First-principles data

Formula; Space group; Case; Functional; Remark; Volume per atom [A^3/atom]; experiment
GaBNP; P3m1; -3% biaxial strain in the (10-10) plane; rev-vdW-DF2; -; 11; -
GeSi3; Pmmn; +1.5% biaxial strain in the (001) plane; GFN1-xTB (tight binding); -; 23; -
CuZnHgBS4; I-4; -; MACE-MPA-0 (machine-learned potential); -; 18; -
B7P2Bi3Sb2; R3m; at 5 GPa; Hartree-Fock; -; 17; -
Heusler HfPd2In; -; -; r2SCAN-L; -; 18; -
Pb3SnSe3Te; R3m; -3% biaxial strain in the (0001) plane; PET-OMat-S (machine-learned potential); doubtful: the cell's symmetry or starting geometry may have kept it from a lower structure; 30; -
Au2Cu2SnSb; R3m; -; PET-OMAD-S (machine-learned potential); -; 20; -
NbAu2; I4/mmm; -; r2SCAN; -; 17; NbAu2 (P6/mmm): volume = 16.89 Å³/atom (diffraction)